DFT results

Bi2O2Se (I4/mmm) | HSE | calculated band gap 1.0 eV
LiBiH$_{6}$ (R$\bar{3}$) | GGA-PBEsol (remark: doubtful) | density of states within about 0.2 eV of the Fermi level 0.081 states/eV per atom
In$_{3}$AsSb$_{2}$ (I$\bar{4}$m2) | GGA-PBE | lattice constant a 4.585 Å | lattice constant c 19.43 Å | density 5.388 g/cm³ | mean distance to the nearest neighbour 2.788 Å
ZnSiSb$_{2}$ (P3m1), +3.6% uniaxial strain along [0001] | GGA-PBE | mean transverse strain -0.626 %
Ru2NbCN2 (Pm) | MACE-MPA-0 (machine-learned potential) | lowest optical phonon at the zone centre (negative if imaginary) 39.60 cm⁻¹
Ba$_{3}$HfZr$_{2}$O$_{9}$ (Cmmm) | MACE-MPA-0 (machine-learned potential) | volume 15 Å³/atom
ScInO3 (R32), R32 order with 12% unlike pairs | GGA-PBEsol | density 5.666 g/cm³ | mean distance to the nearest neighbour 2.084 Å | lattice constant a 5.417 Å | lattice constant c 28.75 Å
Tl4FeF7 (F-43m) | PBE+U | formation energy -2.2 eV/atom
cubic perovskite lanthanum ferrite, at 7.5 GPa | HSEsol (remark: doubtful) | magnetic moment 1.0 μB/atom [expt.: LaFeO3 (orthorhombic perovskite, Pnma) at ambient pressure: saturation moment per atom 0.0088 μB (single crystal, in a saturating field, weak ferromagnetic moment of canted antiferromagnet, bulk)]
cesium aluminum hydride (I$\bar{4}$m2) | GGA-PBE | calculated smallest direct gap 4.509 eV
Ca2Ta2O7 (Fd-3m), +0.75% biaxial strain in the (111) plane | GGA-PBEsol | calculated smallest direct gap 2.340 eV
AgAl$_{3}$ (P4/mmm) | WC | density of states within about 0.2 eV of the Fermi level 0.309 states/eV per atom | mean Fermi velocity 11.11 10⁵ m/s
MnCoB2 (I-4m2) | LDA | formation energy -0.5 eV/atom
In$_{5}$Al$_{2}$P$_{2}$As$_{5}$ (R3m), +2% uniaxial strain along [0001], other dimensions held | GGA-PBEsol | mean distance to the nearest neighbour 2.555 Å | shortest distance from As to its first shell of neighbours 2.479 Å | longest distance from As to its first shell of neighbours 2.677 Å
Hf2ZrTiO8 (P-42m) | GGA-PBEsol | lattice constant a 5.037 Å | lattice constant c 5.043 Å | density 8.098 g/cm³ | mean distance to the nearest neighbour 1.991 Å | shortest distance from Zr to its first shell of neighbours 2.093 Å | longest distance from Zr to its first shell of neighbours 2.317 Å
Ag$_{2}$CoSn (P4/nmm), +3.6% shear strain between [001] and [110] | GGA-PBEsol | mean distance to the nearest neighbour 2.666 Å | shortest distance from Co to its first shell of neighbours 2.560 Å | longest distance from Co to its first shell of neighbours 2.890 Å
PtS-type platinum(II) oxide | GGA-PBEsol | calculated band gap 0.0 eV [expt.: PtO (phase not stated): band gap 1.3 eV (anodic passive film on the metal)]
Ge$_{4}$SSe$_{2}$Te (Pm), Pm order with 44% unlike pairs | r²SCAN+rVV10 | volume 24 Å³/atom
ZrTaN2 (P-3m1) | GGA-PBEsol | resistivity times mean free path, ρλ (mean over directions) 9.795 10⁻¹⁶ Ω m² | resistivity times mean free path, ρλ (in the basal plane) 7.890 10⁻¹⁶ Ω m² | Poisson's ratio (Hill average) 0.224 | longitudinal speed of sound in a polycrystal 7.097 km/s | transverse speed of sound in a polycrystal 4.233 km/s | elastic Debye temperature 620.0 K
MoTaW$_{2}$ (P4/mmm) | SevenNet-0 (machine-learned potential) | lowest optical phonon at the zone centre (negative if imaginary) 68.11 cm⁻¹
MoAsI (P$\bar{6}$m2) | LDA | formation energy 0.0 eV/atom
ε-Cu3Sn (Pmmn), +2.4% biaxial strain in the (001) plane | GGA-PBE | volume 15 Å³/atom [expt.: unstrained Cu3Sn (Pmmn): volume 14.05 Å³/atom (diffraction)]
cesium hexabromoselenate (Fm$\bar{3}$m) | GGA-PBEsol | bulk modulus 12 GPa
Zn$_{6}$SSe$_{5}$ (Cm) | LDA | formation energy -0.7 eV/atom